Simulation summary

Formula; Symmetry; System; Method; Result; experiment
ordered W₀.₅Mo₀.₅S₂; Pm, No. 6; -; HSE; calculated smallest direct gap 2.12 eV; W0.5Mo0.5S2 (alloy, P63/mmc): smallest direct gap = 1.85 eV (photoluminescence)
Sr₄YAlO₆Cl₂; Pmma, No. 51; -; HSE; calculated smallest direct gap 5.31 eV; -
Ca₃SiO₅; P4/ncc, No. 130; -; HSE; calculated smallest direct gap 5.71 eV; -
Y₂NS; R3̄m, No. 166; -; r²SCAN; "shear modulus 84 GPa; modulus of elasticity in tension 207 GPa"; -
Rb₂Y₃BO₄N₂; R3̄m, No. 166; -; r²SCAN; "shear modulus 44 GPa; modulus of elasticity in tension 115 GPa"; -
YAc₈Sc₇O₂₄; P1̄, No. 2; (110) facet; r²SCAN; E_surf 1.22 J m-2; -
Sr₃P₄O₁₃; P1̄, No. 2; -; r²SCAN; "shear modulus 32 GPa; modulus of elasticity in tension 82 GPa"; -
SrBe₂N₂; P4/mbm, No. 127; -; HSE; calculated electronic band gap 1.92 eV; -
CoNi3As8; R-3; (0001) surface, no spin; r²SCAN; workfunction 4.87 eV; -
Li₂BaSrSb₂; P3̄m1, No. 164; -; r2SCANh; heat of formation -1.18 eV atom⁻¹; -
Ti11B10; Cmmm; -; r²SCAN; "ρ_calc 4.60 g/cm^3; signed distance to the hull of all other phases (positive above) 17 meV per atom; cohesive energy per atom 6.23 eV atom⁻¹; D(EF) 0.55 per eV per atom"; -
Sr₂Ag₂SeSF₂; Pmma, No. 51; -; r2SCAN+rVV10; compression modulus 65 GPa; -